We ran PBEsol on ZrNb₅CN₅ in P4mm (+0.8% uniaxial deformation along [001]) (remark: doubtful) and found that its energy relative to the unstrained cell is 1.175 meV/atom. When ordered Mg₀.₇₅Zn₀.₂₅S₀.₇₅Se₀.₂₅ in Pmm2 (under biaxial strain of -3% in the (001) plane) is calculated with PBEsol, the lattice constant a is 3.863 Å, the lattice constant b is 7.797 Å, the lattice constant c is 5.841 Å, the density is 2.959 g/cm³, the mean distance to the nearest neighbour is 2.395 Å and the shortest distance from S to its first shell of neighbours is 2.335 Å. When ScInCd₂Al₂O₈ in Pm (at p = 12 GPa) is calculated with optB88-vdW, the theoretical band gap is 1.39 eV. We ran PBEsol on ordered Mg₀.₅Zn₀.₅O in R3̄m (-4.5% biaxial strain in (0001), no Poisson relaxation) and found that its theoretical band gap is 3.09 eV. In the lab, Mg0.5Zn0.5O (alloy, P63mc) shows a band gap of 4.5 eV (film). When alpha-PbO2-type SnO2 in Pbcn is calculated with PBE (remark: doubtful: it includes the strain energy of another functional's geometry), the formation energy is -1.62 eV per atom. In the lab, SnO2 (tetragonal, P42/mnm) shows a formation enthalpy of -580.7 kJ/mol (298 K). We ran PET-OMat-S (machine-learned potential) on FeCoNi intermetallic in Imm2 (+1.5% uniaxial deformation along [010]) and found that its energy relative to the unstrained cell is 1.088 meV/atom and its uniaxial stress, positive in tension is 2.285 GPa. When PbB2GeO6 in R-3 (+1.5% biaxial strain in the (0001) plane) is calculated with PBEsol, the volume is 11.1 Å³ per atom. We ran PET-OMat-S (machine-learned potential) on paraelectric LiNbO₃ (under biaxial strain of +3% in the (0001) plane) and found that its volume is 11.5 Å³ per atom. In the lab, unstrained LiNbO3 (R-3c) shows a volume of 10.29 Å³/atom (diffraction). We ran r2SCAN on IrNi intermetallic in R3̄m and found that its theoretical band gap is 0.00 eV. When cubic SrTiO₃ is calculated with optB88-vdW, the Poisson's ratio (Hill average) is 0.237, the longitudinal speed of sound in a polycrystal is 8.096 km/s, the transverse speed of sound in a polycrystal is 4.753 km/s and the elastic Debye temperature is 682.5 K. When SrTiO3 (Pm-3m) is measured, the Poisson's ratio is 0.237, the longitudinal speed of sound is 8.03 km/s (perovskite structure, polycrystal), the transverse speed of sound is 4.778 km/s (perovskite, 298 K, Hill average of single-crystal elastic constants, ultrasonic pulse) and the Debye temperature is 515 K (from heat capacity below 9 K, on a single crystal). When BaNCSCl in P2₁/m (uniaxially strained by +3% along [010], zero transverse strain) is calculated with PET-OMat-S+D3(BJ) (machine-learned potential), the energy relative to the unstrained cell is 2.660 meV/atom and the uniaxial stress, positive in tension is 1.209 GPa. When zirconium niobium oxide (ZrNbO₄) in P4/mmm is calculated with LDA, the density of states within about 0.2 eV of the Fermi level is 0.744 states/eV per atom. We ran r2SCAN on KAuS in Cmcm and found that its volume is 27.5 Å³ per atom. Experimentally, KAuS (Cmcm) has a volume of 26.89 Å³/atom (diffraction). We ran B3LYP on magnesium hafnium oxide (MgHfO₃) in P4mm and found that its theoretical smallest direct gap is 4.404 eV. We ran MACE-MPA-0 (machine-learned potential) on silver indium sulfide (AgInS₂) in R3̄m (using the AgBiS₂ cell parameters) and found that its lowest optical phonon at the zone centre (negative if imaginary) is -39.30 cm⁻¹. When cobalt platinum nickel silicide (CoPt₂Ni₂Si₄) in P3m1 is calculated with PBE, the lattice constant a is 3.941 Å, the lattice constant c is 9.622 Å, the density is 8.710 g/cm³, the mean distance to the nearest neighbour is 2.310 Å, the shortest distance from Si to its first shell of neighbours is 2.204 Å and the longest distance from Si to its first shell of neighbours is 2.667 Å.